Computed values

GW (G0W0@PBE) run on ZrO2 [No. 137], -2% biaxial strain in the (001) plane finished: calculated min. direct gap = 5.742 eV; vs measured: ZrO2 (tetragonal, P42/nmc): smallest direct gap = 5.87 eV (film, nanostructure, 5 nm layers in Al2O3 nanolaminate, Al2O3 absorption subtracted, optical transmission and reflection)
r2SCAN run on HfNb3O8 [Immm], +3.6% biaxial strain in the (010) plane finished: density of states within about 0.4 eV of the Fermi energy = 0.424 states/eV per atom, energy relative to the unstrained structure = 48.53 meV atom⁻¹, mean biaxial stress (tension positive) = 17.11 GPa
PET-OMat-S (machine-learned potential) run on TaNb5N6 [No. 25] finished: arithmetic mean of the Voigt and Reuss shear moduli = 214.2 GPa, Hill-averaged Young's modulus = 525.7 GPa
PBEsol run on L11 PtCo (remark: not the ground state) finished: net magnetic moment μ = 0.0 μ_B/atom; vs measured: PtCo (tetragonal, P4/mmm): saturation moment per atom = 1.18 μB (low temperature)
PBEsol run on galena (PbS) [No. 225], started as rocksalt finished: longitudinal wave speed cL in a polycrystal = 3.678 km s⁻¹, polycrystalline transverse sound velocity = 2.072 km s⁻¹, Debye temperature from elastic constants = 232.5 K; vs measured: longitudinal speed of sound = 3.649 km/s (295 K, Voigt-Reuss-Hill average of measured elastic constants), transverse speed of sound = 1900 m/s (300 K, ultrasonic pulse-echo), Debye temperature = 228 K
MACE-MPA-0 (machine-learned potential) run on Co3S4 [Fd-3m], +0.75% uniaxial strain along [001] finished: energy relative to the unstrained structure = 0.396 meV atom⁻¹, uniaxial stress (tension positive) = 1.187 GPa
GLLB-SC run on cubic SrTiO3 [Pm-3m], -3.6% biaxial strain in the (110) plane finished: calculated band gap = 3.8 eV; vs measured: unstrained SrTiO3 (Pm-3m): band gap = 3.2 eV (bulk)
GFN1-xTB (tight binding) run on ordered Si2.5Ge0.5N4 [No. 9], -0.8% uniaxial strain along [100] finished: average electron effective mass = 1.07 m₀
PET-OMat-S (machine-learned potential) run on TiVO4 [No. 65], +1.2% biaxial strain in the (100) plane finished: energy relative to the unstrained structure = 5.050 meV atom⁻¹, mean biaxial stress (tension positive) = 6.250 GPa
PBE run on CoPtNi [No. 44], -2% biaxial strain in the (001) plane finished: mean atomic volume = 12 Å³ per atom
PBEsol run on TiNi2Al [No. 225] finished: mean atomic volume = 12 Å³ per atom
HSE06@PBE run on Zr3Sn3N8 [No. 166] finished: calculated min. direct gap = 3.029 eV
PET-OMAD-S (machine-learned potential) run on zinc-blende PbTe finished: mean atomic volume = 47 Å³ per atom; vs measured: PbTe (Fm-3m): volume = 33.73 Å³/atom (diffraction)
AM05 run on TiMoRu2 [P4/mmm] finished: heat of formation = -0.2 eV/atom
PBE run on TaSiC2 [No. 186], at 3 GPa finished: unit cell dimension a = 3.195 Å, lattice parameter c = 11.07 Å, volumetric mass density = 7.905 g/cm³, average nearest-neighbour interatomic distance = 1.958 Å, shortest C–neighbor distance in the first coordination shell = 1.926 Å, maximum distance from C to its first-shell neighbors = 2.163 Å
PBE run on CoNiAl [No. 107], +3% uniaxial strain along [110] finished: average Poisson strain = -0.886 %
LAK run on Li2SnWO6 [No. 83], at 2.5 GPa (remark: doubtful) finished: mh* (harmonic average over directions) = 1.661 m₀
r2SCAN run on ordered Hf0.5Ti0.5O2 [No. 115] finished: mean atomic volume = 10 Å³ per atom
SCAN run on SnSeTe [No. 156], -2.25% uniaxial strain along [1-100] finished: density of states within about 0.2 eV of the Fermi energy = 0.458 states/eV per atom, mean Fermi velocity ⟨vF⟩ = 6.737 10⁵ m/s
PBEsol run on WTe2, sheet, +1.5% biaxial strain in its plane finished: average nearest-neighbour interatomic distance = 2.735 Å, out-of-plane distance between the outermost atoms = 4.121 Å, shortest W–neighbor distance in the first coordination shell = 2.694 Å, maximum distance from W to its first-shell neighbors = 2.858 Å
vdW-DF-cx run on ordered W0.5Mo0.5S1.5Te0.5 [No. 156], -4.5% biaxial strain in the (0001) plane finished: calculated band gap = 0.4 eV
PBE run on ScGa3O6 [R3] finished: unit cell dimension a = 5.132 Å, lattice parameter c = 13.83 Å, volumetric mass density = 5.529 g/cm³, average nearest-neighbour interatomic distance = 1.963 Å, shortest Ga–neighbor distance in the first coordination shell = 1.943 Å, maximum distance from Ga to its first-shell neighbors = 2.145 Å
PW91 run on ZrTaC2 [Fd-3m] finished: mean atomic volume = 12 Å³ per atom
SevenNet-l3i5 (machine-learned potential) run on AlBNSb [P3m1] (remark: doubtful: it includes the strain energy of another functional's geometry) finished: heat of formation = 0.2 eV/atom
PET-OMAD-S (machine-learned potential) run on ordered Sn0.2Si0.3Ge0.5 [No. 44], +2% biaxial strain in the (001) plane, other dimensions held finished: energy relative to the unstrained structure = 8.161 meV atom⁻¹, mean biaxial stress (tension positive) = 2.618 GPa
PET-OMat-S (machine-learned potential) run on TlBiS2 [No. 166], -2.4% uniaxial strain along [11-20] (remark: without LO-TO splitting) finished: highest phonon wavenumber at q = 0 (without LO–TO splitting) = 239 cm-1
GW (G0W0@PBE) run on zinc-blende Si0.5Ge0.5, +1.5% biaxial strain in the (001) plane, other dimensions held finished: calculated min. direct gap = 1.738 eV
MACE-MPA-0 (machine-learned potential) run on SrSnTi2O6 [I-42m] (remark: without LO-TO splitting) finished: highest phonon wavenumber at q = 0 (without LO–TO splitting) = 768 cm-1
PBE+D3(BJ) run on AuGaSSe [No. 160], on the lattice of InGaSSe finished: density of states within about 0.2 eV of the Fermi energy = 0.684 states/eV per atom, mean Fermi velocity ⟨vF⟩ = 3.966 10⁵ m/s
PBEsol run on RhCo3Ni4Al8 [No. 123], +2.4% uniaxial strain along [001] finished: density of states within about 0.4 eV of the Fermi energy = 0.491 states/eV per atom
SevenNet-l3i5 (machine-learned potential) run on ordered Mg0.75Zn0.25O [No. 166] finished: mean atomic volume = 10 Å³ per atom
LDA run on ordered Sn0.5Si1.5GeC [No. 25], +0.75% uniaxial strain along [010] finished: density of states within about 0.2 eV of the Fermi energy = 0.227 states/eV per atom